Computed values

crystal, space group, case, functional, remark, result, experiment
C2H2N2O, Pnma, 1 GPa, HSE06+D3, -, computed E_g (direct) 5.383 eV, -
Ba2CoZnO2S2, P3m1, +2.4% equibiaxial strain in (0001), HSEsol, -, computed E_gap 2.72 eV, -
UIr2Si2, P4/nmm, -, LDA, not the ground state, volume 16.0 A^3/atom, volume 16.25 Å³/atom (diffraction)
La2Pt4GaAl3, P-4m2, -, HSE06, -, E_f -1.22 eV per atom, -